Simulation summary

mTASK gives monoclinic KAsSe₂ in Cc (structure relaxed with r2SCAN+rVV10) a theoretical bandgap energy of 2.65 eV.

As measured, ZrO2 (P21/c) has a band gap of 5.5 eV. revPBE gives m-ZrO₂ a theoretical bandgap energy of 3.70 eV.

HSE06 predicts that hexagonal Ce₃Ga₃Ge₂O₁₀S₃ in P6̄2c has a total magnetic moment per atom of 0.14 μ_B/atom.

As measured, SiP2O7 (Pa-3) has a highest zone-centre phonon of 1234 cm⁻¹ (cubic, polycrystal, Ag mode, Raman spectroscopy). B3LYP gives SiP2O7 in Pa-3 (remark: without LO-TO splitting) a top zone-centre optical mode of 1354 cm⁻¹.

As measured, EuF2 (Fm-3m) has a formation enthalpy of -1188 kJ/mol. HSEsol gives cubic EuF₂ in Fm3̄m a heat of formation of -4.01 eV/atom.

Measurements on PbS (Fm-3m) find a band gap of 0.4 eV (bulk). r2SCAN0 gives galena (PbS) in Fm3̄m a theoretical bandgap energy of 1.55 eV.

r2SCAN+D4 gives trigonal Cs₂HfF₆ in P3̄m1 (remark: the highest polar mode's) a zone-centre transverse optical phonon frequency of 471 cm⁻¹.

In the lab, TmAu3 (Pmmn) shows a volume of 18.83 Å³/atom (diffraction). r2SCAN+rVV10 gives orthorhombic TmAu₃ in Pmmn a volume per atom of 18.8 Å3/atom.